Computed values

## 3R-NbS2 (#160), sheet, 1-layer-thick film
optB88-vdW results
work function: 6.30 eV

## ordered CaI0.25Br1.75 (#8)
PET-OMat-S (machine-learned potential) results
volume: 35.5 Å³ per atom

## Pt2Si3 (platinum silicide) (#194)
r²SCAN results
formation energy: -0.54 eV per atom

## L10 GaMn, (101) surface, film thickness 6.5 Å
SevenNet-0 (machine-learned potential) results
surface energy: 1.28 J/m²

## Li2InFeO4 (lithium indium iron oxide) (#22), Ti_Fe center, substituted fraction x = 1/4
GGA-PBE results
remark: doubtful: the moment doesn't fit the electron count, so bands are partly filled on this k-mesh
net spin moment of the cell: 4.228 μB
largest spin moment on one atom: 3.822 μB

## ordered AlP0.25As0.5Sb0.25 (#156)
GGA-PBE results
lowest optical phonon at the zone centre (negative if imaginary): 47.51 cm⁻¹

## Mg2ZnO3 (magnesium zinc oxide) (#12), (100) surface, film thickness 12.8 Å
GGA-PBE results
surface energy: 0.75 J/m²

## 2H-SSeW, sheet, 4-layer
PBE+D3(BJ) results
cleavage energy: 0.68 J/m²

## intermetallic AuNiSn (#139), (001) surface, film thickness 18.8 Å
r²SCAN results
surface energy: 0.75 J/m²

## t-HfO2, (100) surface, film thickness 5.3 Å
GGA-PBE results
remark: doubtful: it includes the strain energy of another functional's geometry
surface energy: 1.77 J/m²

## marcasite FeTe2 (Pnnm), (010) surface, 9.2 Å film
GGA-PBE results
remark: doubtful: it includes the strain energy of another functional's geometry
surface energy: 0.83 J/m²

## SiC (P63mc), B substituting for C (site 1 of 2), under +4.5% of biaxial strain in the (0001) plane, 25% B
GGA-PBE results
computed widest gap near the Fermi level: 0.234 eV
computed gap between filled and empty levels: 0.000 eV
experimental value: undoped SiC (4H, P63mc): band gap = 3.25 eV (300 K)

## Ga2Al3P4As (Cm), neutral As-on-Al antisite (site 3 of 3), 30-atom cell
r²SCAN results
computed gap between filled and empty levels: 0.381 eV

## ordered AlP0.5As0.25Sb0.25 (#160)
DFT-LDA results
remark: doubtful: the gap is so narrow that the bands may be inverted
mean electron effective mass: 0.34 electron masses

## rhombohedral Bi, (0001) surface, film thickness 3.9 Å
GGA-PBE results
computed band gap: 0.51 eV
experimental value: bulk Bi (R-3m): smallest direct gap = 0.01 eV (semimetal, gap at L point, approximate)

## intermetallic Mg2AgZn (#225), (110) surface, film thickness 14.1 Å
r²SCAN results
work function: 4.03 eV

## Ta2NbN3 (tantalum niobium nitride) (#190)
GGA-PBEsol results
lattice constant a: 5.184 Å
lattice constant c: 5.792 Å
density: 12.24 g/cm³
mean distance to the nearest neighbour: 2.073 Å
shortest distance between two atoms: 2.031 Å

## Pt3S2Se4 (#146), sheet, 1-layer-thick film
PET-OMat-S (machine-learned potential) results
remark: doubtful: it includes the strain energy of another functional's geometry
formation energy: -0.38 eV per atom

## ordered Cd0.5Zn0.5O (#156), (11-20) surface, film thickness 3.4 Å
GGA-PBE results
electron affinity: 4.41 eV

## ZnTe (zinc telluride) (#216), (110) surface, film thickness 8.7 Å
PBE+D3(BJ) results
remark: doubtful: it includes the strain energy of another functional's geometry
surface energy: 0.45 J/m²
experimental value: surface energy = 0.56 J/m² ((110) face, fracture energy, fracture experiments)

## TaSnSe4 (tantalum tin selenide) (#164), Nb_Ta center, substituted fraction x = 1/4
rev-vdW-DF2 results
density of states within about 0.4 eV of the Fermi level: 0.360 states/eV per atom

## HfSnTe4 (hafnium tin telluride) (#10)
r2SCAN+D3(BJ) results
computed band gap: 0.00 eV

## CuTaO3 (R-3c), (11-20) surface, 10.3 Å film
GGA-PBEsol results
computed smallest direct gap: 1.272 eV
experimental value: bulk CuTaO3 (R-3c): band gap = 2.23 eV (powder, diffuse reflectance)

## CuSnO2 (copper tin oxide) (#99), sheet, 2-layer
PBE+D3 results
work function: 5.16 eV